First-principles data

Tl2Te3 (Cc) by optB86b-vdW => lattice constant a 11.952 Å, lattice constant b 6.710 Å, lattice constant c 10.284 Å, cell angle β 122.68 degrees
1T-ZrS2 by PBE0 => static permittivity 26; vs experiment: static permittivity 34.5 (CdI2 type, in the basal plane, 298 K, infrared reflectance)
Mo2S3 (P21/m) by BLYP => lattice constant a 6.306 Å, lattice constant b 3.302 Å, lattice constant c 8.906 Å, cell angle β 103.16 degrees
tetragonal Sn2Rh (I4/mcm, no. 140) by revPBE+D3 => energy of formation -0.5 eV/atom
orthorhombic InI (Cmcm, no. 63) by DFT-r2SCAN => energy of formation -0.5 eV/atom; vs experiment: formation enthalpy -27.8 kcal/mol (298 K)
trigonal Cd2EuP2 (P-3m1, no. 164) by r²SCANh => net moment 1.4 μB/atom; vs experiment: saturation moment per atom 1.38 μB (trigonal CaAl2Si2-type, 1.8 K, magnetometry)
green phase CuGd2BaO5 by HSE06+D3 => static permittivity 18; vs experiment: static permittivity 16 (ceramic, microwave frequency)
B2 TlBr by MS2 => energy of formation -0.8 eV/atom; vs experiment: formation enthalpy -41.2 kcal/mol, or -0.893 eV/atom (298 K)